{"formula": "BaCaLi2P2", "sg": "P-3m1", "xc": "HSE", "theoretical smallest direct gap [eV]": 1.740}
{"formula": "SrCu2O2", "sg": "I41/amd", "case": "+1.5% biaxial strain in the (001) plane", "xc": "B3PW91", "theoretical smallest direct gap [eV]": 3.652, "experimental value": "unstrained SrCu2O2 (tetragonal, I41/amd): band gap = 3.3 eV (direct)"}
{"formula": "Mg3PCl3", "sg": "No. 221", "xc": "TPSSh", "theoretical smallest direct gap [eV]": 3.227}
{"formula": "In3GaAs4", "sg": "R3m", "case": "on the lattice of In3GaP4", "xc": "r²SCAN", "theoretical smallest direct gap [eV]": 0.460, "experimental value": "unstrained In3GaAs4 (alloy, F-43m): band gap = 0.57 eV (13 K, photoluminescence)"}